[vdW-DF3-opt2] fluorite-type SrCl2: lattice parameter a = 6.934 Å [observed: a = 6.99 Å (CaF2 type)]
[AM05] beta-K2SO4-type Ba2SiO4: lattice parameter a = 7.478 Å, lattice parameter b = 5.784 Å, lattice parameter c = 10.273 Å [observed: a = 7.507, b = 5.811, c = 10.22 Å (powder XRD, on the paper's own axes)]
[optB88-vdW] ferroelectric LiTaO3: lattice parameter a = 5.160 Å, lattice parameter c = 13.876 Å [observed: a = 5.153, c = 13.78 Å (rhombohedral perovskite)]
[hybrid DFT (HSE06)] Ga4SnSe7 (Pc): lattice parameter a = 7.665 Å, lattice parameter b = 6.777 Å, lattice parameter c = 13.212 Å, lattice parameter β = 106.18 degrees [observed: a = 7.577, b = 6.666, c = 13.023 Å (293 K, X-ray diffraction, on the paper's own axes)]